First-principles data

formula  symmetry  system  experimental value  theory  remark  result
YSc2InN4  Pmm2  +1% biaxial strain in the (010) plane  -  PBEsol on HSE06 bands + SOC  -  electron mobility at 300 K (mean over directions) 317.9 cm²/(V s); electron mobility at 300 K (in the strained plane, on average) 417.7 cm²/(V s); electron mobility at 300 K (normal to the strained plane) 118.4 cm²/(V s); hole mobility at 300 K (mean over directions) 115.6 cm²/(V s); hole mobility at 300 K (in the strained plane, on average) 49.80 cm²/(V s); hole mobility at 300 K (normal to the strained plane) 247.3 cm²/(V s)
ordered Mg<sub>0.5</sub>Zn<sub>0.5</sub>O  Pmn2<sub>1</sub>  -  -  PBEsol on HSE06 bands + SOC  -  electron mobility at 300 K (mean over directions) 244.6 cm²/(V s); electron mobility at 300 K (in the strained plane, on average) 255.1 cm²/(V s); electron mobility at 300 K (normal to the strained plane) 223.5 cm²/(V s)
MgHgS2  P-4m2  -2% uniaxial strain along [100]  -  PBEsol on HSE06 bands + SOC  -  electron mobility at 300 K (mean over directions) 200.7 cm²/(V s); electron mobility at 300 K (along the stress) 190.0 cm²/(V s); electron mobility at 300 K (across the stress, on average) 206.0 cm²/(V s)
zinc-blende SiGe  F-43m  +4.5% shear strain between [001] and [110]  -  PBEsol on HSE06 bands + SOC  -  electron mobility at 300 K (mean over directions) 411.6 cm²/(V s); hole mobility at 300 K (mean over directions) 3840 cm²/(V s)
Te2Se  R3m  -2% biaxial strain in the (0001) plane  -  PBEsol on HSE06 bands + SOC  -  electron mobility at 300 K (mean over directions) 565.2 cm²/(V s); electron mobility at 300 K (in the strained plane, on average) 668.1 cm²/(V s); electron mobility at 300 K (normal to the strained plane) 359.4 cm²/(V s); hole mobility at 300 K (mean over directions) 40.28 cm²/(V s); hole mobility at 300 K (in the strained plane, on average) 42.96 cm²/(V s); hole mobility at 300 K (normal to the strained plane) 34.94 cm²/(V s)
WCd<sub>3</sub>N<sub>4</sub>  I-42m  -  -  PBEsol on HSE06 bands + SOC  -  electron mobility at 300 K (mean over directions) 55.19 cm²/(V s); electron mobility at 300 K (in the basal plane) 56.17 cm²/(V s); electron mobility at 300 K (along c) 53.22 cm²/(V s)
ordered LiSrP<sub>0.5</sub>As<sub>0.5</sub>  P-6m2  -  -  PBEsol on HSE06 bands + SOC  -  electron mobility at 300 K (mean over directions) 50.70 cm²/(V s); electron mobility at 300 K (in the basal plane) 61.05 cm²/(V s); electron mobility at 300 K (along c) 29.99 cm²/(V s); hole mobility at 300 K (mean over directions) 72.00 cm²/(V s); hole mobility at 300 K (in the basal plane) 80.62 cm²/(V s); hole mobility at 300 K (along c) 54.78 cm²/(V s)
GaScCO  P6<sub>3</sub>mc  -  -  PBEsol on HSE06 bands + SOC  -  electron mobility at 300 K (mean over directions) 64.58 cm²/(V s); electron mobility at 300 K (in the basal plane) 77.47 cm²/(V s); electron mobility at 300 K (along c) 38.79 cm²/(V s); hole mobility at 300 K (mean over directions) 116.7 cm²/(V s); hole mobility at 300 K (in the basal plane) 149.3 cm²/(V s); hole mobility at 300 K (along c) 51.39 cm²/(V s)
Ge<sub>2</sub>Si  I-4m2  -  -  PBEsol on HSE06 bands + SOC  doubtful  electron mobility at 300 K (mean over directions) 960.3 cm²/(V s); electron mobility at 300 K (in the basal plane) 1297 cm²/(V s)
ordered Si<sub>0.5</sub>Ge<sub>0.25</sub>Sn<sub>0.25</sub>  Fmm2  at p = 1 GPa  -  PBEsol on HSE06 bands + SOC  doubtful  electron mobility at 300 K (mean over directions) 4012 cm²/(V s)
Zn2GeSiN4  I-4  -1% biaxial strain in the (001) plane  -  PBEsol on HSE06 bands + SOC  -  electron mobility at 300 K (mean over directions) 662.8 cm²/(V s); electron mobility at 300 K (in the strained plane, on average) 662.1 cm²/(V s); electron mobility at 300 K (normal to the strained plane) 664.1 cm²/(V s)
ordered Sc<sub>0.25</sub>Ga<sub>0.25</sub>Al<sub>0.5</sub>N  Pmm2  (001) biaxial strain, ε = +3%  -  PBEsol on HSE06 bands + SOC  -  electron mobility at 300 K (mean over directions) 379.0 cm²/(V s); electron mobility at 300 K (in the strained plane, on average) 370.5 cm²/(V s); electron mobility at 300 K (normal to the strained plane) 396.2 cm²/(V s)
greenockite (cadmium(II) sulfide)  -  at p = 3 GPa  CdS (P63mc) at ambient pressure: electron mobility 265 cm²/(V s) (in the basal plane, 295 K, drift mobility, time of flight), electron mobility 0.034 m²/(V s) (300 K, intrinsic), hole mobility 15 cm²/(V s) (in the basal plane, 295 K, drift mobility, time of flight), hole mobility 0.005 m²/(V s), or 50 cm²/(V s) (300 K, pure); CdS (hexagonal, P63mc) at ambient pressure: hole mobility 50 cm²/(V s) (300 K, highest reported); CdS (wurtzite, P63mc) at ambient pressure: electron mobility 340 cm²/(V s)  PBEsol on HSE06 bands + SOC  -  electron mobility at 300 K (mean over directions) 407.9 cm²/(V s); electron mobility at 300 K (in the basal plane) 422.0 cm²/(V s); electron mobility at 300 K (along c) 379.6 cm²/(V s); hole mobility at 300 K (mean over directions) 28.67 cm²/(V s); hole mobility at 300 K (in the basal plane) 31.98 cm²/(V s); hole mobility at 300 K (along c) 22.06 cm²/(V s)
3R-MoSe2  R3m  +2.4% biaxial strain in the (0001) plane  MoSe2 (P63/mmc): electron mobility 15 cm²/(V s) (298 K, n-type)  PBEsol on HSE06 bands + SOC  doubtful  electron mobility at 300 K (mean over directions) 183.2 cm²/(V s); electron mobility at 300 K (in the strained plane, on average) 274.4 cm²/(V s); electron mobility at 300 K (normal to the strained plane) 0.680 cm²/(V s); hole mobility at 300 K (mean over directions) 249.9 cm²/(V s); hole mobility at 300 K (in the strained plane, on average) 323.0 cm²/(V s)
HfSnS4  P-3m1  +1% biaxial strain in the (0001) plane  -  PBEsol on HSE06 bands + SOC  -  electron mobility at 300 K (mean over directions) 52.38 cm²/(V s); electron mobility at 300 K (in the strained plane, on average) 61.55 cm²/(V s); electron mobility at 300 K (normal to the strained plane) 34.04 cm²/(V s); hole mobility at 300 K (mean over directions) 14.77 cm²/(V s); hole mobility at 300 K (in the strained plane, on average) 6.278 cm²/(V s)
Mg3ZnO4  Cmmm  +3.6% biaxial strain in the (001) plane  -  PBEsol on HSE06 bands + SOC  -  electron mobility at 300 K (mean over directions) 199.2 cm²/(V s); electron mobility at 300 K (in the strained plane, on average) 203.6 cm²/(V s); electron mobility at 300 K (normal to the strained plane) 190.4 cm²/(V s)
ordered Sc<sub>0.5</sub>In<sub>0.25</sub>Al<sub>0.25</sub>N  R-3m  -  -  PBEsol on HSE06 bands + SOC  -  electron mobility at 300 K (mean over directions) 236.8 cm²/(V s); electron mobility at 300 K (in the basal plane) 240.4 cm²/(V s); electron mobility at 300 K (along c) 229.6 cm²/(V s); electron mobility at 300 K (along the stress) 229.6 cm²/(V s); electron mobility at 300 K (across the stress, on average) 240.4 cm²/(V s); hole mobility at 300 K (mean over directions) 131.0 cm²/(V s)
HfMgN<sub>2</sub>  I4<sub>1</sub>/amd  -  -  PBEsol on HSE06 bands + SOC  -  electron mobility at 300 K (mean over directions) 480.4 cm²/(V s); electron mobility at 300 K (in the basal plane) 652.4 cm²/(V s); electron mobility at 300 K (along c) 136.3 cm²/(V s); electron mobility at 300 K (along the stress) 652.4 cm²/(V s); electron mobility at 300 K (across the stress, on average) 394.4 cm²/(V s)
2H-stannic sulfide  -  -  electron mobility 46 cm²/(V s) (single crystal, 298 K, n-type, vapor transport, annealed 500 C in sulfur), electron mobility 50 cm²/(V s) (single crystal)  PBEsol on HSE06 bands + SOC  -  electron mobility at 300 K (mean over directions) 53.44 cm²/(V s); electron mobility at 300 K (in the basal plane) 63.32 cm²/(V s); electron mobility at 300 K (along c) 33.68 cm²/(V s)
Al<sub>2</sub>CaC<sub>2</sub>  P-3m1  -  -  PBEsol on HSE06 bands + SOC  -  electron mobility at 300 K (mean over directions) 203.4 cm²/(V s); electron mobility at 300 K (in the basal plane) 269.9 cm²/(V s); electron mobility at 300 K (along c) 70.39 cm²/(V s); hole mobility at 300 K (mean over directions) 77.82 cm²/(V s); hole mobility at 300 K (in the basal plane) 91.01 cm²/(V s); hole mobility at 300 K (along c) 51.45 cm²/(V s)
HfTeH<sub>2</sub>  I4mm  -  -  PBEsol on HSE06 bands + SOC  doubtful  electron mobility at 300 K (mean over directions) 383.9 cm²/(V s); electron mobility at 300 K (in the basal plane) 345.5 cm²/(V s); hole mobility at 300 K (mean over directions) 317.6 cm²/(V s); hole mobility at 300 K (in the basal plane) 166.8 cm²/(V s); hole mobility at 300 K (along c) 619.2 cm²/(V s)
half-Heusler SnPdHf  -  at p = 1 GPa  -  PBEsol on HSE06 bands + SOC  -  electron mobility at 300 K (mean over directions) 232.6 cm²/(V s); hole mobility at 300 K (mean over directions) 116.3 cm²/(V s)
ordered In<sub>0.5</sub>Al<sub>0.5</sub>As<sub>0.5</sub>Sb<sub>0.5</sub>  Pmm2  at p = 1 GPa  -  PBEsol on HSE06 bands + SOC  -  electron mobility at 300 K (mean over directions) 2914 cm²/(V s); hole mobility at 300 K (mean over directions) 681.8 cm²/(V s)
ordered Sc<sub>0.75</sub>In<sub>0.25</sub>N  I4/mmm  [001] axis strained uniaxially by -2%  -  PBEsol on HSE06 bands + SOC  -  electron mobility at 300 K (mean over directions) 379.2 cm²/(V s); electron mobility at 300 K (along the stress) 86.34 cm²/(V s); electron mobility at 300 K (across the stress, on average) 525.7 cm²/(V s); hole mobility at 300 K (mean over directions) 151.0 cm²/(V s); hole mobility at 300 K (along the stress) 4.151 cm²/(V s); hole mobility at 300 K (across the stress, on average) 224.4 cm²/(V s)
Zn<sub>2</sub>CdS<sub>2</sub>Se  P3m1  -  -  PBEsol on HSE06 bands + SOC  -  electron mobility at 300 K (mean over directions) 471.3 cm²/(V s); electron mobility at 300 K (in the basal plane) 461.4 cm²/(V s); electron mobility at 300 K (along c) 491.2 cm²/(V s); hole mobility at 300 K (mean over directions) 47.72 cm²/(V s); hole mobility at 300 K (in the basal plane) 66.71 cm²/(V s); hole mobility at 300 K (along c) 9.742 cm²/(V s)
zinc silicon nitride (ZnSiN<sub>2</sub>)  R3m  at p = 10 GPa  -  PBEsol on HSE06 bands + SOC  -  electron mobility at 300 K (mean over directions) 314.3 cm²/(V s); electron mobility at 300 K (in the basal plane) 352.7 cm²/(V s); electron mobility at 300 K (along c) 237.4 cm²/(V s)
ordered SrS<sub>0.5</sub>Se<sub>0.5</sub>  P4/mmm  -  -  PBEsol on HSE06 bands + SOC  -  electron mobility at 300 K (mean over directions) 48.10 cm²/(V s); electron mobility at 300 K (in the basal plane) 49.38 cm²/(V s); electron mobility at 300 K (along c) 45.52 cm²/(V s)
B<sub>2</sub>AlP<sub>2</sub>As  I-4m2  -  -  PBEsol on HSE06 bands + SOC  -  electron mobility at 300 K (mean over directions) 530.0 cm²/(V s); electron mobility at 300 K (in the basal plane) 469.8 cm²/(V s); electron mobility at 300 K (along c) 650.5 cm²/(V s); hole mobility at 300 K (mean over directions) 1034 cm²/(V s); hole mobility at 300 K (in the basal plane) 1059 cm²/(V s); hole mobility at 300 K (along c) 984.8 cm²/(V s)
ordered Mg<sub>0.5</sub>Cd<sub>0.5</sub>S  P3m1  [1-100] axis strained uniaxially by -3%  -  PBEsol on HSE06 bands + SOC  -  electron mobility at 300 K (mean over directions) 265.1 cm²/(V s); electron mobility at 300 K (along the stress) 263.6 cm²/(V s); electron mobility at 300 K (across the stress, on average) 265.9 cm²/(V s); hole mobility at 300 K (mean over directions) 24.89 cm²/(V s); hole mobility at 300 K (along the stress) 49.58 cm²/(V s); hole mobility at 300 K (across the stress, on average) 12.54 cm²/(V s)
beta-beryllium monoxide  -  -  -  PBEsol on HSE06 bands + SOC  -  electron mobility at 300 K (mean over directions) 432.2 cm²/(V s); electron mobility at 300 K (in the basal plane) 406.9 cm²/(V s); electron mobility at 300 K (along c) 482.8 cm²/(V s); electron mobility at 300 K (in the strained plane, on average) 444.8 cm²/(V s); electron mobility at 300 K (normal to the strained plane) 406.9 cm²/(V s)
ordered Sc<sub>0.5</sub>Al<sub>0.5</sub>N  C2/m  -  -  PBEsol on HSE06 bands + SOC  -  electron mobility at 300 K (mean over directions) 282.3 cm²/(V s); hole mobility at 300 K (mean over directions) 193.5 cm²/(V s)
Ga2O3  R3m  -1.5% biaxial strain in the (0001) plane  Ga2O3 (β, C2/m): electron mobility 172 cm²/(V s) (single crystal, Hall mobility, highest measured value, melt-grown)  PBEsol on HSE06 bands + SOC  -  electron mobility at 300 K (mean over directions) 165.1 cm²/(V s); electron mobility at 300 K (in the strained plane, on average) 174.9 cm²/(V s); electron mobility at 300 K (normal to the strained plane) 145.4 cm²/(V s)